Calculated properties

compound, space group, case, experiment, method, remark, result
WC-type niobium(III) nitride, -, "uniaxially strained by +2% along [0001], zero transverse strain", -, PBEsol, -, mean distance to the nearest neighbour 2.230 Å; shortest distance from N to its first shell of neighbours 2.230 Å; longest distance from N to its first shell of neighbours 2.230 Å
BAs, Fm-3m, -, BAs (F-43m): volume 13.63 Å³/atom (diffraction), PBE, -, volume 12.3 Å³/atom
rutile niobium(IV) oxide, -, -, -, RPBE, -, density of states within about 0.2 eV of the Fermi level 0.529 states/eV per atom
NbW2CN2, P3m1, -, -, PBEsol, -, "density of states within about 0.2 eV of the Fermi level 0.310 states/eV per atom; Drude plasma energy (mean over directions) 4.363 eV; Drude plasma energy (in the basal plane) 4.609 eV; Drude plasma energy (along c) 3.824 eV; resistivity times mean free path, ρλ (mean over directions) 13.03 10⁻¹⁶ Ω m²; resistivity times mean free path, ρλ (in the basal plane) 12.04 10⁻¹⁶ Ω m²"
Ag2PdGeO4, I-4m2, -, -, PBEsol, -, computed band gap 0.00 eV
NaLaZr2O6, Amm2, -, -, r2SCAN, doubtful, electron effective mass 0.83 m_e
Ni2Pt2GeSi3, Pm, at a pressure of 5 GPa, -, PBE, -, density of states within about 0.4 eV of the Fermi level 0.288 states/eV per atom
Ca2HfZrO6, P4/mmm, -, -, r2SCAN, -, lowest optical phonon at the zone centre (negative if imaginary) -166.2 cm⁻¹
TaNbCN, Pmm2, uniaxial strain ∥ [010]: +2%, -, PET-OMat-S (machine-learned potential), -, "energy relative to the unstrained cell 9.194 meV/atom; uniaxial stress, positive in tension 12.82 GPa"
AlB5N6, Amm2, at a pressure of 8 GPa, -, HSE06, -, computed smallest direct gap 3.786 eV
RuFeTe4, P2/m, uniaxial strain ∥ [010]: +1%, -, LDA, -, longest distance from Fe to its first shell of neighbours 2.542 Å; mean transverse strain -0.253 %
LaCeBr6, P-6, uniaxial strain ∥ [0001]: +3%, -, PBE+D3, -, largest spin moment on one atom 0.958 μB
HfAuGa, P-6m2, +4.5% biaxial strain parallel to (0001), -, revPBE, -, density of states within about 0.2 eV of the Fermi level 0.465 states/eV per atom
ZnAuAlO4, R3m, -, -, PBEsol, -, lattice constant a 3.320 Å; lattice constant c 24.94 Å; density 7.392 g/cm³; mean distance to the nearest neighbour 1.955 Å; shortest distance from O to its first shell of neighbours 1.874 Å; longest distance from O to its first shell of neighbours 2.144 Å
ordered Mg0.8Zn0.2S, I4/m, -, -, HSE06@PBE, -, computed smallest direct gap 3.138 eV
cubic strontium cobaltate, -, -2.4% biaxial strain parallel to (001), "unstrained SrCoO3 (cubic perovskite, Pm-3m): ordered moment 2.1 μB (polycrystal, for Co, electrochemical synthesis)", LDA, -, density of states within about 0.2 eV of the Fermi level 0.672 states/eV per atom; spin polarisation near the Fermi level -74.32 %; largest spin moment on one atom 1.785 μB
Ti3NbB4, Pm, -2.4% biaxial strain parallel to (010), -, PBE, -, volume 10.5 Å³/atom
nitratine (nitrate of soda), R-3c, uniaxial strain ∥ [11-20]: -1%, -, PBE, -, electron effective mass 2.44 m_e
TaSiCSn, Pmm2, at a pressure of 10 GPa, -, PBE, -, longest distance from Ta to its first shell of neighbours 2.975 Å; change in volume -7.033 %
Au3Sn2Bi2, Cm, at 9 GPa, -, PBEsol, -, lattice constant a 12.92 Å; lattice constant b 4.297 Å; lattice constant c 6.031 Å; density 13.36 g/cm³; mean distance to the nearest neighbour 2.787 Å; mean distance from the Au site to its first shell of neighbours 2.898 Å
Cu2GaAlO4, P-3m1, -, -, PBEsol, -, formation energy -1.74 eV/atom
orthorhombic caesium lead bromide, -, +1.2% biaxial strain parallel to (001), "unstrained CsPbBr3 (Pnma): volume 39.66 Å³/atom (293 K, diffraction)", PBE, -, volume 40.9 Å³/atom
LiRh, P-6m2, -2% biaxial strain parallel to (0001), -, PBEsol, without LO-TO splitting, highest zone-center phonon 441 cm-1
BaZr3O6, P4/mmm, -, -, PW91, doubtful: it includes the strain energy of another functional's geometry, formation energy -2.95 eV/atom
PdNiAuZn, F-43m, -, -, PBEsol, -, density of states within about 0.4 eV of the Fermi level 0.668 states/eV per atom
GeSi5, C2/m, uniaxial strain ∥ [010]: +1%, -, PBEsol, -, lattice constant a 20.06 Å; lattice constant b 3.917 Å; lattice constant c 6.685 Å; density 2.853 g/cm³; mean distance to the nearest neighbour 2.360 Å; shortest distance from Si to its first shell of neighbours 2.346 Å
CrFeB2, I4_1md, -, -, PBE, -, formation energy -0.43 eV/atom
IrAl3, P63/mmc, -, -, PBEsol, -, computed band gap 0.00 eV
Ga3N2P, P3m1, -, -, PBEsol, -, density of states within about 0.4 eV of the Fermi level 0.061 states/eV per atom
ordered GaP0.75As0.25, Amm2, "uniaxially strained by +2.25% along [100], zero transverse strain", -, PBEsol, without LO-TO splitting, highest zone-center phonon 349 cm-1
Y4CdAs4S, R3m, -, -, PBE, -, volume 32.6 Å³/atom
cubic lanthanum aluminium oxide, Pm-3m, -3% biaxial strain parallel to (110), unstrained LaAlO3 (Pm-3m): volume 11.11 Å³/atom (diffraction), PBEsol, -, volume 10.3 Å³/atom